First-principles data

1. InTaC2 [P63mc, hexagonal]: PBEsol density 8.700 g/cm³, mean distance to the nearest neighbour 2.053 Å, lattice constant a 3.532 Å, lattice constant c 11.30 Å, mean distance from the Ta site to its 4 nearest neighbours 2.075 Å
2. Mn2Ni4InGa [R-3m], -3.6% uniaxial strain along [1-100]: r2SCAN net moment 1.14 μB/atom; vs measured: unstrained Mn2Ni4InGa (alloy, Fm-3m): saturation moment per atom = 1.034 μB (6 K, SQUID magnetometry)
3. ReRu9 [P-6m2, hexagonal], +0.5% (0001) biaxial strain: MACE-MPA-0 (machine-learned potential) energy relative to the unstrained cell 1.584 meV/atom, mean in-plane stress, positive in tension 3.585 GPa
4. BaVO3 [P1, triclinic]: PBE+U net moment 0.20 μB/atom
5. TaSeTe [P-6m2, hexagonal]: rev-vdW-DF2 density 8.784 g/cm³, mean distance to the nearest neighbour 2.708 Å, lattice constant a 3.542 Å, lattice constant c 13.48 Å, mean distance from the Ta site to its 6 nearest neighbours 2.708 Å
6. Fe2AlB2 [Cmmm]: AM05 density of states within about 0.2 eV of the Fermi level 0.550 states/eV per atom, spin polarisation near the Fermi level -11.57 %, largest spin moment on one atom 1.189 μB; vs measured: ordered moment = 1.4 μB (orthorhombic AlFe2B2 type, for Fe, neutron powder diffraction)
7. ordered GaTe0.25Se0.5S0.25 [P3m1, trigonal]: LDA hole mass (harmonic mean over directions) 0.184 m_e
8. ordered CsTa0.5Nb0.5O3 [P4/mmm, tetragonal]: SevenNet-l3i5 (machine-learned potential) volume 14.4 Å³/atom
9. Ag3Bi [Pm-3m, cubic]: PET-OMAD-S (machine-learned potential) volume 19.6 Å³/atom
10. SbIn2Bi3 [P-6m2, hexagonal], +3% (10-10) biaxial strain: PBE (remark: doubtful) energy relative to the unstrained cell 6.168 meV/atom
11. Ga3Al3As2Sb4 [Cm], -0.8% biaxial strain in the (100) plane: PBE mean electron mass 0.11 m_e
12. VWSb2 [P-3m1, trigonal]: r2SCAN net moment 0.51 μB/atom
13. AuAg2CuIn12 [Pmm2], -1.6% biaxial strain in the (100) plane: PBEsol (remark: doubtful) energy relative to the unstrained cell 3.008 meV/atom
14. InGaAl2S5O [P1, triclinic], -1.5% (001) biaxial strain: SevenNet-l3i5 (machine-learned potential) energy relative to the unstrained cell 3.450 meV/atom, mean in-plane stress, positive in tension -1.911 GPa
15. Cd3SeTe2 [P-3m1, trigonal], under 1.5 GPa: PW91 computed band gap 0.00 eV
16. SrFe3Ti4O12 [Im-3, cubic]: PBE+U energy of formation -2.90 eV/atom
17. CuCoOS [Cm]: PBEsol density of states within about 0.4 eV of the Fermi level 0.791 states/eV per atom
18. ordered FeSe0.5Te0.5, 2D form: RPBE (remark: doubtful) work function 4.58 eV
19. B2 CuZr, -3% (111) biaxial strain: SevenNet-0 (machine-learned potential) volume 17.1 Å³/atom
20. ZrSi4C5 [R3m, rhombohedral]: PBE computed smallest direct gap 1.063 eV
21. CaMnAsBi [I4/mmm, tetragonal]: PET-OMat-S (machine-learned potential) shear modulus (Hill average) 23.07 GPa, Young's modulus (Hill average) 58.89 GPa, elastic constant C11 83.99 GPa, elastic constant C12 23.72 GPa, elastic constant C13 29.59 GPa, elastic constant C33 62.90 GPa
22. CuCl2 [P4/mmm, tetragonal]: GFN1-xTB (tight binding) volume 23.5 Å³/atom; vs measured: CuCl2 (C2/m): volume = 21.92 Å³/atom (diffraction)
23. Ba3SrNb2O9 [P63/mmc, hexagonal], under 2 GPa: CHGNet 0.3.0 (machine-learned potential) volume 16.9 Å³/atom; vs measured: Ba3SrNb2O9 (P63/mmc) at ambient pressure: volume = 16.33 Å³/atom (diffraction)
24. Li8ZrO6 [R-3, rhombohedral], shear strain of +3.6% between the [11-20] and [1-100] directions: PBEsol computed smallest direct gap 5.146 eV